Relaxed structures from a DFT study of Fe on Pb's site in PbZrO3 (Pbam)

They can include metastable forms and reference structures, such as a clean host or a free molecule. Learned potentials proposed many of the starting structures, and made any amorphous part.

A periodic cell (FeO48Pb15Zr16, charge -3, net moment 3 μB), relaxed in HSE06 with forces of up to 0.14 eV/Å left:
80
Lattice="-5.9157 0 8.2202 5.9157 0 8.2202 0 11.8259 0" pbc="T T T"
O -0.107 8.93 1.933
Zr 1.388 4.46 2.03
O 0.245 2.742 2.052
Zr -1.374 7.396 2.089
O 0.014 5.915 2.258
O -0.092 11.659 2.289
Pb -1.081 10.419 4.046
O -1.369 1.621 4.085
O 1.66 4.091 4.138
Pb 1.865 7.348 4.093
O -1.638 7.711 4.139
O 1.341 10.056 4.117
Pb 1.192 1.712 4.161
Pb -1.82 4.369 4.285
O -2.988 5.916 5.784
O 2.894 5.977 5.819
O -0.068 5.805 6.029
O -0.078 11.692 5.972
O 2.966 0.005 6.06
Zr -1.534 1.432 6.143
O 0.254 2.692 6.056
O -2.947 11.824 6.074
Zr 4.435 1.459 6.205
O -2.67 3.162 6.198
Zr 1.489 4.458 6.249
Zr -1.386 7.358 6.176
Zr -4.341 10.411 6.152
Zr 1.586 10.396 6.154
O 3.094 3.022 6.405
O -3.094 8.746 6.384
O 2.845 8.773 6.389
O -0.085 8.873 6.448
O 4.738 1.11 8.216
O -1.203 1.498 8.217
Pb 1.183 1.736 8.219
Fe -5.677 2.875 8.217
O 0.848 4.075 8.216
Pb -1.684 4.3 8.218
Pb 3.982 4.538 8.218
O -4.149 4.555 8.218
O -1.765 7.079 8.218
O 4.297 7.183 8.218
Pb 1.903 7.568 8.216
Pb -4.132 7.671 8.219
Pb -1.041 10.23 8.219
O -4.657 10.372 8.217
Pb 4.842 10.393 8.224
O 1.274 10.514 8.217
O 3.093 3.023 10.031
O -3.09 8.749 10.05
O 2.847 8.774 10.044
O -0.085 8.872 9.987
Zr 4.434 1.462 10.227
O -2.667 3.166 10.235
Zr 1.49 4.46 10.183
Zr -1.533 1.433 10.292
Zr -1.387 7.357 10.26
Zr -4.34 10.412 10.282
Zr 1.587 10.395 10.28
O -2.949 0.002 10.362
O 2.967 0.004 10.368
O 0.257 2.69 10.376
O -0.07 5.803 10.404
O -0.08 11.692 10.459
O -2.99 5.92 10.65
O 2.895 5.978 10.62
Pb -1.82 4.37 12.151
O -1.369 1.629 12.348
Pb 1.196 1.716 12.274
O 1.658 4.092 12.295
Pb 1.866 7.348 12.347
O -1.639 7.71 12.298
O 1.341 10.054 12.316
Pb -1.077 10.413 12.388
O -0.091 11.661 14.14
O 0.016 5.917 14.177
Zr -1.373 7.396 14.348
O 0.246 2.741 14.381
Zr 1.387 4.458 14.407
O -0.108 8.931 14.5

A periodic cell (FeO48Pb15Zr16, charge -1, net moment 1 μB), relaxed in HSE06:
80
Lattice="-5.9157 0 8.2202 5.9157 0 8.2202 0 11.8259 0" pbc="T T T"
O 0.241 2.751 1.927
O -0.151 8.921 1.922
Zr 1.415 4.449 2.059
O -0.056 5.835 2.114
Zr -1.427 7.331 2.08
O -0.079 11.702 2.402
Pb 1.845 7.475 4.004
O -1.326 1.785 4.09
O 1.64 4.089 4.106
O -1.694 7.639 4.115
O 1.346 10.001 4.117
Pb -1.107 10.352 4.076
Pb 1.136 1.583 4.205
Pb -1.786 4.292 4.273
O -0.063 11.749 5.83
O -3.034 5.927 5.876
O -0.14 5.764 5.999
O 2.827 6.001 6.006
O -2.949 11.816 6.026
O 2.93 0.048 6.054
Zr -1.544 1.421 6.166
Zr 4.425 1.441 6.196
O 0.261 2.716 6.182
O -2.639 3.173 6.209
Zr 1.441 4.478 6.153
Zr -1.416 7.332 6.175
Zr -4.379 10.431 6.162
Zr 1.562 10.397 6.159
O -3.148 8.721 6.312
O 3.163 3.077 6.413
O 2.826 8.819 6.404
O -0.14 8.906 6.421
O 4.826 1.327 8.216
O -1.201 1.428 8.218
Pb 1.264 1.783 8.217
Fe -5.571 2.765 8.217
O -4.202 4.346 8.217
Pb -1.723 4.28 8.219
O 1.356 4.358 8.216
Pb 4.149 4.417 8.219
O -1.768 7.116 8.217
O 4.258 7.36 8.217
Pb 1.856 7.566 8.225
Pb -4.156 7.675 8.223
Pb 4.762 10.057 8.226
Pb -1.091 10.18 8.219
O -4.652 10.316 8.217
O 1.196 10.582 8.216
O 3.165 3.081 10.021
O 2.833 8.827 10.023
O -0.134 8.9 10.008
O -3.139 8.729 10.115
Zr 4.425 1.44 10.238
O -2.635 3.179 10.224
Zr -1.544 1.422 10.269
O 0.265 2.713 10.251
Zr 1.44 4.479 10.28
Zr -1.418 7.333 10.262
Zr -4.376 10.431 10.275
Zr 1.561 10.399 10.277
O 2.926 0.051 10.377
O -0.148 5.757 10.431
O 2.823 6.005 10.413
O -2.953 11.823 10.411
O -3.039 5.933 10.56
O -0.066 11.747 10.603
Pb 1.136 1.585 12.231
Pb -1.786 4.298 12.163
O -1.324 1.789 12.344
O 1.64 4.092 12.327
O -1.693 7.64 12.319
O 1.347 9.999 12.316
Pb -1.108 10.351 12.365
Pb 1.842 7.481 12.452
O -0.075 11.706 14.027
O -0.05 5.84 14.318
Zr 1.416 4.449 14.376
Zr -1.426 7.333 14.358
O 0.241 2.753 14.507
O -0.154 8.925 14.506

A periodic cell (FeO48Pb15Zr16, charge -1, net moment 3 μB), relaxed in HSE06 with forces of up to 0.10 eV/Å left:
80
Lattice="-5.9157 0 8.2202 5.9157 0 8.2202 0 11.8259 0" pbc="T T T"
O -0.155 8.928 1.905
O 0.233 2.76 2.006
Zr 1.419 4.451 2.067
O -0.042 5.845 2.127
Zr -1.422 7.331 2.075
O -0.08 11.706 2.396
Pb 1.845 7.497 3.997
O -1.356 1.773 4.111
O 1.684 4.102 4.115
O -1.694 7.643 4.111
O 1.332 9.998 4.114
Pb -1.113 10.347 4.077
Pb 1.134 1.6 4.189
Pb -1.782 4.279 4.268
O -0.067 11.746 5.836
O -3.019 5.927 5.869
O 2.925 0.04 6.019
O -0.127 5.778 6.015
O 2.855 5.98 6.039
O -2.961 11.819 6.042
Zr 1.439 4.486 6.146
Zr -1.543 1.411 6.173
Zr 4.419 1.436 6.184
O 0.256 2.732 6.192
O -2.654 3.165 6.242
Zr -1.416 7.331 6.17
Zr -4.382 10.425 6.165
Zr 1.559 10.398 6.157
O -3.16 8.715 6.299
O 3.169 3.076 6.407
O 2.819 8.81 6.392
O -0.151 8.912 6.414
O 4.711 1.29 8.217
O -1.198 1.431 8.218
Pb 1.266 1.782 8.217
Fe -5.439 2.637 8.217
Pb -1.751 4.283 8.219
O 1.459 4.37 8.216
Pb 4.091 4.39 8.22
O -4.193 4.457 8.217
O -1.777 7.141 8.217
O 4.247 7.33 8.216
Pb -4.156 7.649 8.223
Pb 1.856 7.571 8.225
Pb 4.762 10.088 8.225
Pb -1.085 10.174 8.219
O -4.66 10.341 8.217
O 1.207 10.575 8.216
O 3.171 3.079 10.026
O 2.825 8.818 10.034
O -0.145 8.907 10.016
O -3.152 8.723 10.129
O 0.26 2.73 10.241
O -2.65 3.17 10.191
Zr -1.543 1.412 10.263
Zr 4.419 1.435 10.251
Zr 1.437 4.488 10.288
Zr -1.418 7.332 10.266
Zr -4.38 10.425 10.271
Zr 1.558 10.399 10.278
O -2.966 0.001 10.395
O 2.921 0.044 10.411
O -0.134 5.772 10.415
O 2.851 5.984 10.379
O -3.025 5.933 10.566
O -0.07 11.744 10.596
Pb 1.134 1.602 12.248
Pb -1.781 4.286 12.167
O -1.354 1.776 12.323
O 1.684 4.106 12.317
O -1.692 7.644 12.323
O 1.334 9.997 12.319
Pb -1.114 10.345 12.365
Pb 1.841 7.502 12.46
O -0.076 11.71 14.034
O -0.036 5.85 14.305
O 0.232 2.76 14.428
Zr 1.42 4.451 14.368
Zr -1.421 7.333 14.363
O -0.159 8.932 14.523

A periodic cell (FeO48Pb15Zr16, charge +3, net moment 3 μB), relaxed in DD-RSH-CAM with forces of up to 0.13 eV/Å left:
80
Lattice="-5.9157 0 8.2202 5.9157 0 8.2202 0 11.8259 0" pbc="T T T"
Zr 1.406 4.478 2.02
Zr -1.425 7.338 2.034
O -0.185 8.956 2.076
O 0.122 2.878 2.176
O -0.077 5.841 2.189
O -0.122 11.735 2.236
Pb -1.63 4.31 3.782
Pb 1.118 1.719 3.93
Pb -1.125 10.171 3.934
Pb 1.846 7.613 3.985
O 1.659 4.23 4.119
O -1.6 7.621 4.147
O 1.266 10.084 4.123
O -1.274 1.672 4.156
O -2.895 5.786 5.935
O 2.994 11.821 6.046
O 3.239 3.157 6.143
Zr 1.452 4.481 6.142
Zr 1.582 10.412 6.139
Zr -1.376 1.433 6.167
Zr 4.333 1.44 6.155
Zr -4.439 4.556 6.192
O 2.905 6.012 6.231
Zr -1.418 7.288 6.156
Zr -4.402 10.212 6.199
O -0.153 11.644 6.152
O -3.161 0.152 6.273
O 0.195 2.8 6.262
O 0.09 5.946 6.287
O -3.068 8.751 6.283
O 2.765 8.762 6.252
Fe -4.414 1.464 6.392
O -3.107 2.699 6.372
O -0.063 8.841 6.46
Pb 1.658 7.464 7.779
Pb -1.052 10.229 8.029
Pb 1.205 1.669 8.176
O 4.299 1.655 8.222
Pb 4.184 4.061 8.153
O 1.776 4.295 8.228
O -4.166 4.62 8.224
O 4.338 7.564 8.234
Pb 4.745 9.969 8.226
O -1.181 1.372 8.256
O -1.752 7.246 8.252
O -4.701 10.156 8.259
O 1.285 10.479 8.265
Pb -4.064 7.562 8.39
Pb -1.813 4.543 8.462
O 0.306 2.764 10.121
Zr -1.629 1.414 10.217
Zr 4.429 1.423 10.226
Zr 1.48 4.538 10.215
O -2.706 3.149 10.257
O 3.225 3.177 10.321
O -0.055 5.833 10.262
Zr -1.376 7.364 10.292
O -3.168 8.724 10.266
O -0.176 9.046 10.275
Zr -4.394 10.439 10.253
Zr 1.54 10.376 10.29
O -3.006 0.028 10.395
O -2.957 5.925 10.359
O 2.868 8.878 10.397
O 0.012 0.086 10.635
O 2.706 0.299 10.575
O 2.919 5.948 10.604
Pb 1.145 1.656 11.743
Pb 1.935 7.569 12.222
Pb -1.118 10.146 12.221
O -1.202 1.812 12.325
O 1.511 3.932 12.317
Pb -1.79 4.213 12.273
O -1.65 7.622 12.341
O 1.257 10.132 12.394
O -0.021 5.844 14.291
Zr -1.392 7.3 14.379
O -0.236 9.066 14.446
O 0.203 0.218 14.459
O 0.261 2.743 14.635

A periodic cell (FeO48Pb15Zr16, charge +2, net moment 4 μB), relaxed in DD-RSH-CAM:
80
Lattice="-5.9157 0 8.2202 5.9157 0 8.2202 0 11.8259 0" pbc="T T T"
O 0.196 2.839 1.777
O 0.021 5.871 1.998
O -0.167 8.931 1.988
Zr -1.374 7.323 2.082
O -0.032 11.747 2.355
Pb -1.78 4.071 4.02
Pb 1.805 7.753 4.046
O -1.239 1.738 4.087
O 1.71 4.464 4.115
O -1.741 7.328 4.11
O 1.343 10.066 4.107
Pb -1.075 10.328 4.186
Pb 1.166 1.43 4.372
O 0.024 11.814 5.817
O 2.917 0.019 6.068
O 3.165 3.017 6.054
O -2.713 3.123 6.06
Zr 1.396 4.472 6.139
Zr -1.413 7.344 6.141
O -3.17 8.702 6.111
O 2.762 8.691 6.142
O -2.893 11.776 6.051
Zr -1.594 1.451 6.192
O 0.26 2.76 6.175
O -0.206 8.994 6.166
Zr 1.567 10.337 6.183
Zr -4.375 10.443 6.165
O -0.052 5.842 6.325
O 2.982 5.832 6.553
O -2.954 5.875 6.565
O -1.208 1.482 8.207
O 4.827 1.526 8.207
Pb 1.173 1.75 8.206
Fe -5.672 2.764 8.207
O -4.418 4.047 8.207
O 1.651 4.092 8.208
Pb -1.707 4.514 8.193
Pb 3.922 4.572 8.204
Pb 1.881 7.466 8.209
Pb -4.082 7.557 8.207
O 4.28 7.599 8.209
O -1.639 7.682 8.208
Pb 4.826 9.94 8.21
Pb -1.168 10.016 8.21
O -4.63 10.266 8.207
O 1.228 10.307 8.207
O 2.983 5.832 9.865
O -2.952 5.877 9.851
O -0.046 5.847 10.093
Zr -1.595 1.454 10.221
O 0.26 2.761 10.239
O -0.209 8.997 10.248
Zr 1.568 10.337 10.233
Zr -4.373 10.444 10.25
O 2.921 0.016 10.345
Zr 4.4 1.34 10.316
Zr -4.392 4.542 10.333
Zr 1.396 4.472 10.275
Zr -1.413 7.341 10.274
O -3.17 8.704 10.304
O 2.759 8.689 10.273
O 3.164 3.017 10.36
O -2.716 3.122 10.358
O -2.892 11.776 10.365
O 0.025 11.815 10.599
Pb 1.167 1.429 12.046
Pb -1.076 10.329 12.222
O -1.236 1.739 12.327
O 1.71 4.46 12.3
O -1.74 7.329 12.306
O 1.343 10.063 12.307
Pb -1.781 4.072 12.397
Pb 1.804 7.754 12.372
O -0.031 11.747 14.059
Zr -1.516 1.339 14.318
Zr 1.519 4.541 14.302
Zr -1.374 7.325 14.335
O 0.021 5.872 14.417
O -0.165 8.93 14.428
O 0.197 2.837 14.638

A periodic cell (FeO48Pb15Zr16, net moment 4 μB), relaxed in DD-RSH-CAM with forces of up to 0.11 eV/Å left:
80
Lattice="-5.9157 0 8.2202 5.9157 0 8.2202 0 11.8259 0" pbc="T T T"
O 0.242 2.806 1.964
O 0.014 5.901 1.985
O -0.22 8.994 2.028
Zr 1.452 4.492 2.098
Zr -1.402 7.328 2.08
O -0.011 11.794 2.449
Pb 1.091 1.454 4.091
O -1.277 1.754 4.098
Pb -1.784 4.073 4.087
O 1.732 4.444 4.115
O -1.737 7.373 4.111
Pb 1.815 7.741 4.095
O 1.322 10.066 4.109
Pb -1.083 10.316 4.105
O 0.007 11.824 5.824
O -2.955 0.003 6.06
O -2.695 3.122 6.08
O 3.178 3.06 6.104
Zr 1.41 4.472 6.146
O -3.177 8.74 6.126
O 2.749 8.722 6.144
O 2.972 11.801 6.087
Zr -1.551 1.426 6.183
Zr 4.372 1.399 6.175
O 0.224 2.814 6.215
O 0 5.898 6.236
Zr -1.404 7.322 6.153
O -0.21 8.99 6.208
Zr -4.362 10.418 6.194
Zr 1.543 10.386 6.178
O -2.968 5.916 6.505
O 2.968 5.896 6.509
O 4.741 1.423 8.217
O -1.234 1.478 8.218
Pb 1.15 1.806 8.219
Fe -5.381 2.472 8.216
O -4.246 4.116 8.216
O 1.664 4.156 8.217
Pb -1.868 4.342 8.232
Pb 4.01 4.505 8.222
Pb -4.032 7.417 8.23
Pb 1.879 7.442 8.232
O 4.296 7.633 8.216
O -1.653 7.651 8.216
Pb -1.141 9.997 8.218
Pb 4.773 9.982 8.223
O -4.702 10.333 8.216
O 1.22 10.346 8.216
O -2.967 5.913 9.918
O 2.965 5.9 9.918
O 0.223 2.817 10.217
O -0.002 5.897 10.191
O -0.207 8.986 10.217
Zr -4.366 10.416 10.244
Zr -1.552 1.419 10.254
Zr 4.371 1.395 10.259
O -2.691 3.127 10.347
O 3.18 3.064 10.324
Zr 1.408 4.469 10.29
Zr -1.402 7.327 10.284
O -3.182 8.733 10.298
O 2.745 8.718 10.279
Zr 1.539 10.388 10.258
O 2.969 11.804 10.342
O -2.96 0.005 10.373
O 0.008 0.002 10.6
Pb 1.092 1.454 12.343
O -1.276 1.755 12.334
O 1.73 4.443 12.318
O -1.737 7.371 12.322
O 1.323 10.068 12.323
Pb -1.784 4.076 12.352
Pb 1.817 7.742 12.358
Pb -1.084 10.31 12.363
O -0.01 11.793 13.98
Zr 1.456 4.495 14.338
O 0.014 5.9 14.442
Zr -1.404 7.323 14.359
O -0.222 8.997 14.394
O 0.242 2.804 14.469

A periodic cell (FeO48Pb15Zr16, charge -1, net moment 3 μB), relaxed in DD-RSH-CAM with forces of up to 0.14 eV/Å left:
80
Lattice="-5.9157 0 8.2202 5.9157 0 8.2202 0 11.8259 0" pbc="T T T"
O 0.29 2.743 1.953
O -0.211 8.97 1.995
Zr 1.455 4.521 2.063
O -0.033 5.86 2.052
Zr -1.436 7.314 2.077
O -0.06 11.725 2.397
Pb 1.865 7.628 4.05
Pb -1.078 10.281 4
Pb 1.124 1.651 4.111
O -1.327 1.768 4.078
O 1.685 4.152 4.09
O -1.687 7.59 4.116
O 1.324 10.033 4.104
Pb -1.793 4.182 4.244
O -0.039 11.771 5.908
O -3.001 5.945 6.041
O -2.966 0.028 6.093
O 0.26 2.757 6.115
O -0.068 5.82 6.051
O 2.887 5.958 6.056
O 2.954 11.823 6.053
Zr -1.507 1.396 6.156
Zr 4.383 1.393 6.203
O -2.63 3.156 6.162
Zr 1.457 4.5 6.157
Zr -1.391 7.307 6.15
O -3.188 8.738 6.232
O 2.767 8.761 6.249
Zr 1.537 10.409 6.153
Zr -4.364 10.456 6.175
O -0.161 8.927 6.321
O 3.175 3.055 6.372
O 4.737 1.214 8.216
O -1.235 1.627 8.217
Pb 1.229 1.876 8.222
Fe -5.472 2.569 8.218
Pb -1.755 4.145 8.22
O 1.351 4.245 8.216
O -4.138 4.293 8.216
Pb 4.175 4.396 8.22
O -1.721 7.452 8.216
O 4.251 7.519 8.216
Pb 1.872 7.644 8.232
Pb -4.064 7.656 8.227
Pb -1.088 10.003 8.22
Pb 4.778 10.046 8.227
O -4.676 10.277 8.217
O 1.261 10.339 8.216
O 3.178 3.058 10.058
O -0.156 8.923 10.105
Zr 4.384 1.391 10.23
O -3.181 8.743 10.195
O 2.774 8.768 10.17
O -2.969 0.03 10.344
Zr -1.508 1.394 10.28
O 0.264 2.756 10.316
O -2.629 3.158 10.27
Zr 1.455 4.504 10.277
Zr -1.395 7.309 10.287
Zr 1.535 10.41 10.284
Zr -4.362 10.452 10.263
O 2.95 0 10.376
O -0.074 5.816 10.38
O -3.002 5.944 10.39
O 2.885 5.961 10.35
O -0.039 11.772 10.517
Pb -1.797 4.192 12.189
Pb 1.122 1.654 12.325
O 1.687 4.155 12.341
O -1.684 7.594 12.318
O 1.327 10.033 12.329
O -1.324 1.77 12.355
Pb 1.86 7.635 12.426
Pb -1.08 10.275 12.449
O -0.056 11.728 14.035
Zr 1.457 4.521 14.371
O -0.027 5.864 14.377
Zr -1.435 7.313 14.363
O -0.214 8.973 14.429
O 0.291 2.744 14.483

A periodic cell (FeO48Pb15Zr16, charge -2, net moment 2 μB), relaxed in DD-RSH-CAM:
80
Lattice="-5.9157 0 8.2202 5.9157 0 8.2202 0 11.8259 0" pbc="T T T"
O -0.179 8.958 1.949
O 0.258 2.712 1.99
Zr 1.407 4.477 2.037
O -0.036 5.876 2.103
Zr -1.416 7.351 2.072
O -0.077 11.685 2.348
Pb -1.063 10.335 4.017
O -1.341 1.72 4.103
Pb 1.119 1.661 4.145
O 1.683 4.097 4.113
Pb 1.891 7.468 4.05
O -1.672 7.653 4.112
O 1.328 10.044 4.108
Pb -1.841 4.26 4.265
O -2.991 5.936 5.852
O -0.055 11.745 5.916
O 2.961 -0.001 6.044
O -0.066 5.817 6.026
O 2.871 5.978 5.953
O 0.264 2.741 6.126
Zr 1.565 10.415 6.146
O -2.955 11.824 6.095
Zr -1.528 1.398 6.157
Zr 4.422 1.428 6.206
O -2.651 3.148 6.199
Zr 1.456 4.486 6.157
Zr -1.394 7.313 6.16
Zr -4.356 10.425 6.163
O -3.165 8.72 6.297
O 2.794 8.781 6.332
O 3.177 3.073 6.389
O -0.153 8.908 6.393
O 4.697 1.218 8.216
O -1.214 1.584 8.217
Pb 1.229 1.853 8.222
Fe -5.492 2.745 8.213
Pb -1.754 4.172 8.219
O 1.312 4.253 8.216
O -4.094 4.435 8.221
Pb 4.147 4.454 8.219
O -1.762 7.24 8.217
O 4.24 7.386 8.216
Pb -4.09 7.651 8.225
Pb 1.867 7.664 8.227
Pb -1.043 10.099 8.221
Pb 4.822 10.16 8.231
O -4.675 10.309 8.216
O 1.257 10.424 8.216
O 3.179 3.076 10.041
O -0.146 8.903 10.037
O -3.153 8.73 10.125
O 2.805 8.792 10.09
Zr 4.421 1.427 10.226
O -2.647 3.153 10.234
O -2.961 0.005 10.339
Zr -1.529 1.397 10.278
O 0.267 2.739 10.305
Zr 1.453 4.491 10.278
Zr -1.399 7.316 10.279
Zr -4.353 10.422 10.275
Zr 1.564 10.416 10.292
O 2.956 0.007 10.389
O -0.076 5.811 10.406
O 2.868 5.982 10.457
O -0.056 11.746 10.512
O -2.997 5.941 10.584
Pb -1.838 4.263 12.171
O -1.341 1.721 12.328
Pb 1.118 1.661 12.288
O 1.684 4.101 12.319
O -1.672 7.657 12.324
O 1.329 10.041 12.325
Pb 1.889 7.474 12.425
Pb -1.066 10.329 12.432
O -0.07 11.691 14.078
O -0.029 5.883 14.325
O 0.255 2.709 14.437
Zr 1.405 4.474 14.401
Zr -1.415 7.353 14.368
O -0.186 8.965 14.474

A periodic cell (FeO48Pb15Zr16, charge -3, net moment 1 μB), relaxed in DD-RSH-CAM:
80
Lattice="-5.9157 0 8.2202 5.9157 0 8.2202 0 11.8259 0" pbc="T T T"
O 0.179 2.727 2.01
O -0.008 5.884 1.999
O -0.195 8.964 1.957
Zr -1.414 7.328 2.069
O -0.087 11.696 2.364
Pb 1.889 7.416 3.953
Pb -1.078 10.338 4.006
O -1.367 1.687 4.128
Pb 1.077 1.679 4.146
O 1.646 4.097 4.063
O -1.633 7.624 4.104
O 1.284 10.055 4.108
Pb -1.891 4.311 4.314
O -2.972 5.922 5.787
O 2.888 5.948 5.947
O -0.074 11.743 5.954
O 2.932 11.825 6.016
O 0.244 2.746 6.143
Zr 1.456 4.471 6.13
O -0.08 5.806 6.055
Zr 1.556 10.401 6.126
O -2.976 11.815 6.099
Zr -1.55 1.383 6.177
Zr 4.39 1.429 6.198
Zr -1.39 7.335 6.157
O -3.174 8.694 6.226
Zr -4.374 10.406 6.179
O -2.65 3.184 6.263
O 2.791 8.782 6.332
O 3.133 3.054 6.373
Zr -4.5 4.382 6.361
O -0.159 8.916 6.392
O 4.625 1.121 8.215
O -1.19 1.492 8.217
Pb 1.23 1.855 8.217
Fe -5.615 2.553 8.217
Pb -1.661 4.271 8.219
O 1.366 4.279 8.216
Pb 4.204 4.439 8.218
O -3.828 5.101 8.218
O -1.76 7.233 8.218
O 4.218 7.424 8.217
Pb -4.114 7.465 8.221
Pb 1.869 7.687 8.221
Pb -1.04 10.149 8.22
Pb 4.797 10.127 8.222
O -4.698 10.383 8.217
O 1.249 10.41 8.216
O -0.156 8.914 10.04
O 3.135 3.057 10.059
Zr -4.502 4.384 10.078
O 2.795 8.787 10.098
Zr 4.391 1.43 10.234
O -2.65 3.187 10.168
O -3.168 8.699 10.207
Zr -1.55 1.383 10.258
O 0.246 2.745 10.29
Zr 1.455 4.473 10.303
Zr -1.391 7.336 10.279
Zr -4.373 10.404 10.256
Zr 1.557 10.403 10.309
O -2.979 11.818 10.336
O 2.931 0.001 10.416
O -0.085 5.801 10.377
O 2.885 5.95 10.478
O -0.075 11.741 10.475
O -2.975 5.926 10.649
Pb -1.89 4.315 12.121
O -1.366 1.688 12.305
Pb 1.078 1.683 12.29
O -1.631 7.625 12.332
O 1.285 10.054 12.326
O 1.646 4.097 12.369
Pb -1.077 10.334 12.433
Pb 1.887 7.417 12.496
O -0.085 11.697 14.069
O 0.176 2.728 14.423
O -0.005 5.886 14.436
Zr -1.413 7.328 14.368
O -0.197 8.966 14.474

A periodic cell (FeO48Pb15Zr16, charge -3, net moment 3 μB), relaxed in DD-RSH-CAM:
80
Lattice="-5.9157 0 8.2202 5.9157 0 8.2202 0 11.8259 0" pbc="T T T"
O -0.1 5.815 1.829
O 0.27 2.603 1.976
O -0.199 8.919 2.049
O -0.158 11.593 2.114
Pb -1.135 10.21 3.762
O 1.551 4.116 4.011
O -1.265 1.52 4.128
Pb 1.14 1.805 4.072
Pb 1.882 7.404 4.062
O -1.604 7.577 4.098
O 1.23 10.216 4.085
Pb -1.921 4.425 4.338
O -3.01 5.926 5.768
O 2.842 5.956 5.815
Zr 4.314 1.424 6.141
O 0.233 2.752 6.101
O -0.106 5.784 6.079
O 2.768 8.756 6.124
Zr 1.498 10.391 6.098
O 2.94 11.779 6.056
O -2.978 0.03 6.18
Zr -1.522 1.407 6.173
O 3.093 3.014 6.175
O -2.661 3.179 6.227
Zr 1.468 4.45 6.157
Zr 4.445 7.328 6.193
Zr -1.392 7.359 6.156
O -3.141 8.726 6.22
Zr -4.332 10.42 6.181
Zr -4.481 4.395 6.431
O -0.108 8.877 6.356
O -0.066 11.734 6.38
O 4.574 1.282 8.217
O -1.218 1.706 8.217
Pb 1.176 1.777 8.22
Fe -5.496 2.317 8.217
O 1.348 4.231 8.217
Pb -1.555 4.263 8.216
Pb 4.579 4.621 8.216
O -3.747 5.133 8.217
O -1.756 7.257 8.217
Pb -4.072 7.55 8.22
O 4.133 7.651 8.218
Pb 1.741 7.828 8.222
O 1.413 10.142 8.216
O -4.664 10.278 8.217
Pb -1.023 10.292 8.222
Pb 4.838 10.342 8.223
Zr -4.48 4.394 10.004
O -0.107 8.877 10.074
O -0.067 11.733 10.051
O -2.66 3.179 10.205
Zr 4.445 7.328 10.243
O -3.137 8.729 10.212
O -2.977 0.032 10.255
Zr -1.522 1.41 10.262
Zr 4.315 1.425 10.294
O 0.236 2.75 10.331
O 3.096 3.015 10.257
Zr 1.468 4.452 10.278
Zr -1.393 7.358 10.28
O 2.768 8.757 10.306
Zr -4.33 10.42 10.254
Zr 1.498 10.391 10.338
O -0.106 5.784 10.354
O 2.94 11.78 10.372
O 2.843 5.956 10.616
O -3.011 5.929 10.663
Pb -1.925 4.428 12.095
O -1.263 1.523 12.306
O -1.603 7.575 12.336
O 1.231 10.217 12.349
Pb 1.14 1.806 12.365
O 1.55 4.115 12.422
Pb 1.881 7.405 12.383
Pb -1.137 10.209 12.677
O -0.156 11.595 14.318
O -0.199 8.918 14.383
O 0.268 2.603 14.458
O -0.099 5.815 14.605

A periodic cell (FeO48Pb15Zr16, charge -4), relaxed in DD-RSH-CAM with forces of up to 0.10 eV/Å left:
80
Lattice="-5.9157 0 8.2202 5.9157 0 8.2202 0 11.8259 0" pbc="T T T"
O -0.089 5.79 1.875
O 0.224 2.623 2.007
Zr -1.427 7.314 2.01
O -0.148 8.868 2.114
O -0.158 11.562 2.111
Pb -1.106 10.2 3.77
O 1.577 4.087 4.039
O -1.285 1.503 4.124
Pb 1.147 1.809 4.099
Pb 1.899 7.396 4.062
O -1.614 7.579 4.102
O 1.266 10.245 4.092
Pb -1.955 4.444 4.366
O -2.991 5.928 5.779
O 2.845 5.944 5.775
O 0.216 2.756 6.079
O -0.088 5.801 6.068
O 2.781 8.756 6.146
Zr 1.539 10.417 6.101
O 2.964 11.798 6.094
O -2.963 0.013 6.186
Zr -1.527 1.4 6.166
Zr 4.378 1.484 6.173
O 3.07 3.014 6.246
Zr 1.452 4.458 6.159
Zr -1.383 7.37 6.159
O -3.119 8.727 6.239
Zr -4.321 10.405 6.185
O -2.695 3.163 6.268
O -0.105 8.897 6.342
O -0.042 11.757 6.371
Zr -4.53 4.359 6.479
O 4.665 1.135 8.217
O -1.211 1.704 8.217
Pb 1.162 1.761 8.227
Fe -5.785 2.568 8.218
Pb -1.582 4.244 8.22
O 1.252 4.195 8.217
Pb 4.301 4.449 8.212
O -3.758 5.165 8.218
O -1.741 7.272 8.217
Pb -4.077 7.532 8.219
O 4.166 7.607 8.217
Pb 1.809 7.831 8.221
O 1.414 10.157 8.216
O -4.656 10.285 8.217
Pb -0.994 10.273 8.219
Pb 4.849 10.544 8.228
Zr -4.533 4.36 9.958
O -0.104 8.895 10.089
O -0.043 11.757 10.059
O 3.07 3.015 10.183
O -2.694 3.163 10.164
O -3.115 8.73 10.192
O -2.963 0.014 10.251
Zr -1.529 1.401 10.27
Zr 4.376 1.486 10.263
O 0.22 2.752 10.35
Zr 1.452 4.462 10.277
Zr -1.386 7.371 10.277
O 2.781 8.758 10.284
Zr -4.319 10.404 10.251
Zr 1.538 10.416 10.335
O 2.962 11.8 10.335
O -0.091 5.8 10.362
O -2.992 5.93 10.653
O 2.845 5.946 10.652
Pb -1.956 4.448 12.072
O -1.282 1.505 12.31
Pb 1.147 1.807 12.339
O -1.613 7.577 12.332
O 1.267 10.243 12.341
O 1.575 4.087 12.391
Pb 1.902 7.4 12.381
Pb -1.108 10.202 12.67
O -0.147 8.865 14.319
O -0.156 11.564 14.32
O 0.228 2.621 14.429
Zr -1.427 7.314 14.426
O -0.089 5.787 14.558
